Simulation summary

Ta₃S in Pm-3n
functional: OFR2
density of states N(E) averaged over approximately EF ± 0.4 eV: 0.477 states/eV per atom

WMoRhAg in Pmmm
functional: HSE06
transverse sound velocity vt of the polycrystalline aggregate: 2.579 km/s
Debye temperature from elastic constants: 349.0 K

ordered Mg₀.₅Cd₀.₅S₀.₅Se₀.₅ in Pmm2, at 1 GPa
functional: r²SCAN
lattice parameter a: 4.151 Å
b-axis length: 4.171 Å
c: 5.828 Å
crystallographic density Dx: 4.077 g/cm^3
average nearest-neighbor distance: 2.497 Å
min. Mg–1NN distance: 2.449 Å

Ag5Ge in C2/m
functional: r²SCAN
Ag-site bond length averaged over the 12 nearest neighbours: 2.911 Å

ordered Mg₀.₅Zn₀.₅I in P6₃/mmc, on the lattice of MgHgI2
functional: HSE06
computed E_gap: 2.53 eV

Y2ScInN4 in Cmmm
functional: r²SCAN
me*: 0.31 m_0

AuCu₂Zn in I4/mmm
functional: r²SCAN+rVV10+SOC
V/N: 13.3 A^3/atom

Mg2HfO4 in C2/m, -0.75% biaxial strain in the (100) plane
functional: r²SCAN
remark: without LO-TO splitting
highest Γ-point phonon frequency: 741 cm^-1

Pt₃SSe₅ in R3
functional: r²SCAN+D3(BJ)
lattice parameter a: 6.400 Å
c: 15.76 Å
crystallographic density Dx: 9.019 g/cm^3
average nearest-neighbor distance: 2.464 Å
average distance d_avg from Se to the 3 nearest atoms: 2.507 Å

Hf2PbGeO8 in Cmmm
functional: r²SCAN
remark: without LO-TO splitting
highest Γ-point phonon frequency: 773 cm^-1

Ga₄N₃As in P3m1, -3% uniaxial strain along [1-100]
functional: MVS
density of states N(E) averaged over approximately EF ± 0.2 eV: 0.081 states/eV per atom

ordered Sn₀.₅Si₀.₅Se₂ in I-4
functional: PBEsol
computed E_gap: 1.43 eV

Na4HgP2 in R-3m
functional: LDA
V/N: 24.7 A^3/atom
measured: volume = 26.32 Å³/atom (diffraction)

In5N2PAs2 in R3m, +2.4% biaxial strain in the (0001) plane
functional: LDA
density of states N(E) averaged over approximately EF ± 0.2 eV: 0.091 states/eV per atom

TiSnO4 in Cmmm
functional: HSE06
highest Γ-point phonon frequency of the simulation cell: 800.2 cm^-1

LaYInZn in F-43m
functional: LDA
density of states N(E) averaged over approximately EF ± 0.2 eV: 0.942 states/eV per atom
Fermi-surface average of vF: 2.402 10⁵ m/s

K₃ClI₂ in P-3m1
functional: PBEsol
V/N: 38.0 A^3/atom

CuZnAs in Cmcm
functional: HISS+SOC
density of states N(E) averaged over approximately EF ± 0.2 eV: 0.238 states/eV per atom

InGa3AlSb5 in R3m, -1% biaxial strain in the (0001) plane
functional: r²SCAN
remark: without LO-TO splitting
highest Γ-point phonon frequency: 325 cm^-1

RaF₂ (radium difluoride) in Fm-3m
functional: PET-MAD-S 1.6+D3(BJ) (machine-learned potential)
V/N: 22.3 A^3/atom
measured: volume = 21.52 Å³/atom (diffraction)

CaRuO₃ (calcium ruthenium trioxide) in Cmcm
functional: PET-OMAD-S (machine-learned potential)
bulk modulus: 170 GPa

Li₆H₅F in C2/m
functional: LDA
me*: 0.50 m_0

Cs₄ZnSb₂ in R-3m
functional: PET-MAD-S 1.6 (machine-learned potential)
remark: without LO-TO splitting
highest Γ-point phonon frequency: 288 cm^-1

ZrAlN₂ in I4₁/amd, on the lattice of NbAlN2
functional: HSE06
computed E_gap: 0.00 eV